| formula | space group | system | functional | result | measured |
|---|---|---|---|---|---|
| hexagonal Ta5Si3 | P63/mcm | - | PBEsol | cell length a 7.463 Å; c lattice constant 5.220 Å | a = 7.469 Å |
| PdSn4 | Ccce | - | r2SCAN | cell length a 6.467 Å; b lattice parameter 11.61 Å; c lattice constant 6.447 Å; ρ_calc 7.978 g/cm^3; average nearest-neighbor distance ⟨d_NN⟩ 2.805 Å; smallest interatomic separation 2.805 Å | a = 6.442, b = 11.445, c = 6.389 Å (diffraction, on the paper's own axes) |
| Ni2Si (dinickel silicide) | Pnma | (010) surface plane, film thickness 3.7 Å | PBE | DOS within ~0.2 eV of E_F 0.959 states/eV per atom | - |
| antifluorite magnesium silicide (110) surface | - | film thickness 6.7 Å | HSE06 | electron affinity χ 4.0 eV | - |